DFT results

We ran SCAN on a neutral vacant Al site in PtPdAl in Pnma, orthorhombic (24 atoms per supercell) and found that its density of states N(E) averaged over approximately E_F ± 0.4 eV is 0.378 states/eV per atom.
When bulk CaF2 (Fm-3m) is measured, the smallest direct gap is 12.1 eV (far-UV reflectance). We ran vdW-DF3-opt2 on the (311) surface of CaF2 in Fm-3m (16.3 Å film) and found that its calculated minimum vertical band gap is 5.611 eV.
When a Zn-for-Mn substitution in CaMnF₅ in C2/c, monoclinic (on 1 of 4 sublattice sites) is calculated with HISS (remark: not the ground state), the calculated energy gap between occupied and unoccupied states is 0.401 eV, the net spin magnetic moment per cell is 11 μ_B and the maximum site-projected spin moment is 3.263 μ_B.
When a nanosheet of Hf₂NbTe₂ in I4/mmm, tetragonal (3L) is calculated with r2SCAN+D3(BJ), the mean nearest-neighbour distance is 2.936 Å, the geometric thickness (center to center of the outermost atoms) is 23.95 Å and the average interlayer spacing is 8.993 Å.
When Ru₃Rh₅ in Pmm2, orthorhombic is calculated with MACE-MPA-0 (machine-learned potential), the average volume per atom is 13.9 Å3/atom.
When the (010) surface of NbW2Mo3 in Cmmm (9.5 Å film) is calculated with r2SCAN+SOC, the density of states N(E) averaged over approximately E_F ± 0.2 eV is 1.310 states/eV per atom.
We ran vdW-DF2 on the (001) Pt₃AgCu₈ surface in C2/m, monoclinic (19.2 Å thin film) (remark: doubtful: it includes the strain energy of another functional's geometry) and found that its γ_surf is 0.84 J/m2.
We ran HSE on HfZrTiNi₄As₂P₂ in Pm, monoclinic and found that its calculated E_g is 0.00 eV.